## CsN2 (I4/mmm), on the lattice of CsO2
r2SCAN results
basal-plane ρλ: 21.84 10⁻¹⁶ Ω m²
(ρλ)_c: 12.20 10⁻¹⁶ Ω m²

## WMoB (No. 156)
r2SCAN results
lowest optical-branch frequency at the BZ center (negative for an imaginary mode): 175.6 1/cm
basal-plane ρe-ph at 300 K: 14.46 μΩ·cm
phonon-limited electrical resistivity ρc at 300 K: 8.793 μΩ·cm
electron-phonon coupling constant λ: 0.352
conduction-electron mean free path at 300 K: 9.265 nm

## lonsdaleite Si
PBEsol results
calculated band-gap energy: 0.3 eV
observed: band gap = 1.2 eV (4-layer polytype, optical transmission)

## rock-salt TlI
PBEsol results
remark: doubtful
average Grüneisen parameter at 300 K: 1.932
observed: TlI (orthorhombic, Cmcm): Grüneisen parameter = 3.27 (macroscopic)

## B2 NiAl, at 5 GPa
PBEsol results
remark: without LO-TO splitting
maximum zone-center phonon frequency (no LO-TO splitting): 321 1/cm

## macedonite (PbTiO3), at 10 GPa
PET-OMAD-S (machine-learned potential) results
bulk modulus B0: 184 GPa
observed: PbTiO3 (tetragonal perovskite, P4mm) at ambient pressure: bulk modulus = 85.7 GPa (X-ray diffraction)

## HfWVC2 (No. 160)
r2SCAN results
remark: without LO-TO splitting
maximum zone-center phonon frequency (no LO-TO splitting): 673 1/cm

## Ir, +3.6% shear strain between [001] and [110]
MEAM (force field) results
E(ε) − E(0): 15.44 meV atom⁻¹
stress in shear: 9.714 GPa

## B2NP (No. 115), +3% uniaxial strain along [001]
PBEsol results
G_VRH: 207.4 GPa
isotropic Young's modulus in the Voigt–Reuss–Hill (VRH) scheme: 470.9 GPa
single-crystal elastic constant C11: 508.6 GPa
single-crystal elastic constant C12: 31.67 GPa
single-crystal elastic constant C13: 89.97 GPa

## half-Heusler TiNiSi
LDA results
average volume per atom: 14 Å^3/atom
observed: TiNiSi (Pnma): volume = 13.19 Å³/atom (diffraction)

## CaMg2Bi2 (P-3m1)
PBEsol results
θD from elastic constants: 219.3 K

## ZrTiHf2N4 (No. 119)
PBEsol results
single-crystal elastic constant C33: 597.8 GPa
single-crystal elastic constant C44: 131.8 GPa
Poisson's ratio νH in the Hill approximation: 0.246
polycrystalline P-wave velocity: 6.988 km s⁻¹
polycrystalline transverse sound velocity: 4.057 km s⁻¹
θD from elastic constants: 601.5 K